{"compound": "LuU₄N₅", "space_group": "I4/mmm", "method": "PET-OMat, Reuss's bound at 300 K (on a structure that the potential relaxed and DFT didn't)", "MLFF Reuss bound on the bulk modulus at T = 300 K [GPa]": 186}
{"compound": "chalcopyrite AgFeSe₂", "method": "r2SCAN", "highest magnetic moment on any atom [μ_B]": 3.45, "magnetization [T]": 0.00, "ferromagnetic stabilization energy relative to the lowest competing magnetic order [meV per magnetic atom]": -432}
{"compound": "NiZrS₂", "space_group": "Pnma", "method": "r2SCAN", "density [g cm⁻³]": 5.17, "E_compound − E_competing phases [meV per atom]": 11, "cohesive energy (E_coh) [eV per atom]": 5.43}
{"compound": "(C₃N₃Cl₃)(Cl₂)₂", "space_group": "Cm", "method": "r²SCAN+D4", "density [g cm⁻³]": 2.06, "E_compound − E_competing phases [meV per atom]": 123}
{"compound": "IrPb2", "space_group": "Fd-3m", "method": "r2SCAN", "density [g cm⁻³]": 12.09, "E_compound − E_competing phases [meV per atom]": 252, "cohesive energy (E_coh) [eV per atom]": 4.00, "total density of states (TDOS) at EF [per eV per atom]": 0.32}
{"compound": "Ti₂O(PO₄)₂", "space_group": "I4/m", "method": "r2SCAN", "volume [Å³ per atom]": 17.5, "lab value": "Ti2O(PO4)2 (P-1): volume = 14.88 Å³/atom (diffraction)"}
{"compound": "ZrMoI₂Br₄", "space_group": "C2/m", "method": "r²SCAN+U+rVV10", "magnetic moment per atom [Bohr magnetons per atom]": 0.25}
{"compound": "Tl₃PbF₅", "space_group": "P4/nmm", "method": "r²SCAN+rVV10", "volume [Å³ per atom]": 20.1}
{"compound": "CoReO₄", "space_group": "Cmmm", "method": "r²SCAN+U+rVV10", "formation enthalpy [eV per atom]": -1.61}
{"compound": "ReIrB2", "space_group": "P-6m2", "method": "r2SCAN", "magnetic moment per atom [Bohr magnetons per atom]": 0.00}
{"compound": "CuAlSiSe₄", "space_group": "P222", "method": "HSEsol", "volume [Å³ per atom]": 22.2}
{"compound": "Cs₂NaTiF₆", "space_group": "Fm-3m", "method": "HSE06", "computed lowest direct bandgap [eV]": 3.32}